{"formula": "sodium copper manganese selenide NaCuMnSe2", "sg": "P3m1", "xc": "PBEsol0", "theoretical Eg [eV]": 2.08}
{"formula": "Ca2MoSeO8", "sg": "I-4", "case": "1:1 superlattice", "xc": "HSEsol", "theoretical Eg [eV]": 5.30}
{"formula": "InSb2Se", "case": "two-dimensional structure, bilayer, parallel stacking, Sb over Se", "xc": "HSE03", "theoretical Eg [eV]": 0.00}
{"formula": "β-mercury(II) sulfide", "sg": "F-43m", "xc": "r²SCAN0", "theoretical Eg [eV]": 1.25, "experiment": "HgS (F-43m): optical gap = 0.54 eV (film, absorption edge from transmission and reflection)"}
{"formula": "intermetallic TiPtPdAu", "sg": "I-4m2", "xc": "r2SCAN", "theoretical Eg [eV]": 0.00}
{"formula": "TaSi2 (tantalum disilicide)", "sg": "Pnma", "xc": "TM", "theoretical Eg [eV]": 0.00, "experiment": "TaSi2 (P6222): band gap = 0 eV (a metal, no gap)"}
{"formula": "ordered Ba0.5Ca0.5CuAs0.5Sb0.5", "sg": "Pmma", "case": "1:1 superlattice", "xc": "PBEsol", "theoretical Eg [eV]": 0.00}
{"formula": "intermetallic Ti2Ni", "sg": "I4/mmm", "xc": "r2SCAN", "theoretical Eg [eV]": 0.00}
{"formula": "Ni2SnSb", "sg": "Amm2", "xc": "MVS", "theoretical Eg [eV]": 0.00}
{"formula": "ordered PbHf0.5Zr0.5O3", "sg": "Amm2", "case": "1:1 superlattice", "xc": "LAK", "theoretical Eg [eV]": 3.32}
{"formula": "ordered Pd3Se0.5S0.5", "sg": "C2/m", "case": "2:2 superlattice", "xc": "HSE06", "theoretical Eg [eV]": 0.00}
{"formula": "intermetallic AgAu6In", "sg": "P-6m2", "xc": "HSE06", "theoretical Eg [eV]": 0.00}